First-principles data

TaScPb$_{2}$S$_{6}$ in C2/m, +0.5% [100] uniaxial strain by PET-OMat-S (machine-learned potential) -> volume 23.2 Å³/atom
TaSTe in P$\bar{6}$m2 by optB86b-vdW -> volume 22.5 Å³/atom
BiSbS$_{3}$ in R3m, +1.5% [1$\bar{1}$00] uniaxial strain by vdW-DF-cx -> volume 25.0 Å³/atom
CsCl-type lithium auride in Pm$\bar{3}$m by LDA -> volume 13.6 Å³/atom
Ruddlesden-Popper HfSr$_{2}$O$_{4}$, +2% [100] uniaxial strain by PET-OMAD-S (machine-learned potential) -> volume 15.1 Å³/atom
HfSi$_{3}$O$_{8}$ in C2, under 9 GPa by SevenNet-l3i5 (machine-learned potential) -> volume 9.6 Å³/atom
MoKS$_{2}$ in P$\bar{1}$, -2% [100] uniaxial strain by PBEsol -> volume 18.8 Å³/atom
MgNa$_{2}$Se$_{2}$ in Ibam, -2.4% [001] uniaxial strain by PET-OMat-S (machine-learned potential) -> volume 25.8 Å³/atom
TiHfMg$_{4}$O$_{8}$ in P222$_{1}$ by r²SCAN -> volume 11.1 Å³/atom
L12 AuCu3 in Pm-3m by rSCAN -> volume 13.1 Å³/atom; vs measured: volume = 13.08 Å³/atom (diffraction)
tin(IV) oxide (SnO$_{2}$) in P6$_{2}$22 by r²SCAN -> volume 22.8 Å³/atom; vs measured: SnO2 (P42/mnm): volume = 11.91 Å³/atom (diffraction)
Ga$_{2}$CuInO$_{4}$ in P$\bar{6}$m2 by PBE -> volume 12.3 Å³/atom
ScYSi$_{2}$O$_{7}$ in C2 by r²SCAN -> volume 12.2 Å³/atom
Sn$_{2}$O$_{3}$H$_{2}$ in R$\bar{3}$ by rev-vdW-DF2 (remark: doubtful: the cells may differ in a second way, such as a distortion that only some of them made, so their differences needn't come from the stated change) -> volume 13.3 Å³/atom
SnCdCu$_{2}$O$_{4}$ in P$\bar{3}$m1, -0.75% isotropic strain within the (0001) plane by PET-OMat-S (machine-learned potential) -> volume 15.0 Å³/atom
LiZrNbAg in Pmm2, +1% biaxial strain in the (100) plane by PET-OMat-S (machine-learned potential) -> volume 18.5 Å³/atom